{"compound": "PdK2C2", "space_group": "P-3m1", "method": "r²SCAN+rVV10", "formation energy [eV/atom]": -0.03}
{"compound": "Mg(OH)F (magnesium hydroxyfluoride)", "space_group": "Pnma", "method": "r²SCAN", "formation energy [eV/atom]": -2.62}
{"compound": "LaOs2P2", "space_group": "I4/mmm", "method": "GGA-PBE", "mass per unit volume [g/cc]": 10.66, "energy above the convex hull of competing phases [meV atom⁻¹]": 22, "cohesive energy (E_coh) [eV/atom]": 6.38, "DOS at the Fermi level [per eV per atom]": 0.59}
{"compound": "AlTi4CO2", "space_group": "P63/mmc", "method": "r²SCAN", "total magnetic moment per atom [μ_B/atom]": 0.00}
{"compound": "Pt5La3Si", "space_group": "P-62m", "method": "r²SCAN", "formation energy [eV/atom]": -1.18}
{"compound": "LaPtGe", "space_group": "P63/mmc", "expt.": "LaPtGe (tI12 (LaPtSi type), I41md): band gap 0 eV (a metal, no gap)", "method": "r²SCAN", "calculated E_gap [eV]": 0.00}
{"compound": "HfLaSbO6", "space_group": "P-6c2", "method": "r²SCAN", "formation energy [eV/atom]": -2.94}
{"compound": "BaTa2O6 (barium metatantalate)", "space_group": "P-31m", "method": "r²SCAN", "atomic volume [Å³/atom]": 15.7}
{"compound": "SnSrK2I6", "space_group": "P21/m", "method": "r²SCAN", "mass per unit volume [g/cc]": 3.07, "cohesive energy (E_coh) [eV/atom]": 2.83}
{"compound": "FeCo2Zn", "space_group": "Fm-3m", "method": "r²SCAN", "total magnetic moment per atom [μ_B/atom]": 1.39}
{"compound": "M'-type dysprosium tantalate", "method": "r²SCAN", "lowest hole effective mass in any crystal direction [m₀]": 1.29, "hole effective mass in the heaviest direction [m₀]": 4.08, "hole density-of-states effective mass [m₀]": 2.30, "vertical energy spacing from the valence band edge to the next band below [eV]": 0.17, "minimum energy spacing between the highest and second-highest valence bands near the band edge [eV]": 0.10, "absolute VBM offset between spin channels [eV]": 0.00}
{"compound": "InIr3S6", "space_group": "P2", "method": "r²SCAN", "formation energy [eV/atom]": -0.49}
{"compound": "vacancy-ordered double perovskite cesium hexachlorotitanate", "expt.": "Cs2TiCl6 (Fm-3m): optical gap 2.54 eV (film, optical absorption onset)", "method": "HSEsol", "calculated E_gap [eV]": 3.64}
{"compound": "Ca2AsCl", "space_group": "R-3m", "method": "DD-r²SCANH with spin-orbit coupling", "excess of the smallest direct bandgap over the fundamental bandgap at the DD-r2SCANH level [eV]": 0.13}
{"compound": "PbHfB2O6", "space_group": "P21", "method": "r²SCAN", "total magnetic moment per atom [μ_B/atom]": 0.00}
{"compound": "ZnSbO2F", "space_group": "P21", "method": "HSE06+D3", "total magnetic moment per atom [μ_B/atom]": 0.00}
{"compound": "BeHCl", "space_group": "Cmc21", "method": "r²SCAN+rVV10", "vacuum potential step across an isolated monolayer [eV]": 0.00}
{"compound": "In5AgSe8", "space_group": "P-42m", "method": "r²SCAN", "formation energy [eV/atom]": -0.65}
{"compound": "GdMgTl", "space_group": "P63mc", "method": "r²SCAN", "spin polarization P of the electric current (P < 0 for minority spin) [%]": 0.0}
{"compound": "RbCrBr3", "space_group": "P21/c", "method": "r²SCAN+rVV10", "total magnetic moment per atom [μ_B/atom]": 0.00}
{"compound": "CoTa5Ge2", "space_group": "I4/mcm", "method": "GGA-PBE", "total magnetic moment per atom [μ_B/atom]": 0.00}
{"compound": "Ga2Au2Sr", "space_group": "Pmmn", "method": "r²SCAN", "atomic volume [Å³/atom]": 21.7}
{"compound": "ordered Cs0.5Rb0.5FeTe2", "space_group": "P2/c", "method": "r²SCAN linear response", "Weiss temperature from linear-response exchange parameters [K]": -1589}
{"compound": "KLaVO4", "space_group": "P4/nmm", "method": "r²SCAN+U", "formation energy [eV/atom]": -2.94}
{"compound": "alpha-gallium(III) oxide", "space_group": "R-3c", "expt.": "band gap 5.1 eV (α, corundum)", "method": "r²SCAN+rVV10", "calculated E_gap [eV]": 3.59}
{"compound": "Mn5F12", "space_group": "C2/m", "method": "r²SCAN", "mass per unit volume [g/cc]": 3.74, "energy above the convex hull of competing phases [meV atom⁻¹]": 21, "cohesive energy (E_coh) [eV/atom]": 4.43}
{"compound": "ZnO", "space_group": "P42/mnm", "expt.": "ZnO (P63mc): cohesive energy 3.78 eV per atom (heats of formation); ZnO (zincite, P63mc): density 5.66 g/cm³ (293 K)", "method": "r²SCAN", "mass per unit volume [g/cc]": 5.47, "energy above the convex hull of competing phases [meV atom⁻¹]": 33, "cohesive energy (E_coh) [eV/atom]": 3.76}
{"compound": "MgLuCsO3", "space_group": "Cmcm", "method": "HSE", "calculated E_gap [eV]": 5.07}
{"compound": "Ga3O7P", "space_group": "R3m", "method": "r²SCAN", "K0 [GPa]": 174}
{"compound": "InFeZn2O5", "space_group": "P63/mmc", "method": "r²SCAN+U", "total magnetic moment per atom [μ_B/atom]": 0.00}
{"compound": "Fe3Tl4Cl12", "space_group": "I4/mmm", "method": "r²SCAN+U+rVV10", "formation energy [eV/atom]": -1.14}
{"compound": "Nb3B3C", "space_group": "Cmcm", "method": "GGA-PBE", "formation energy [eV/atom]": -0.73}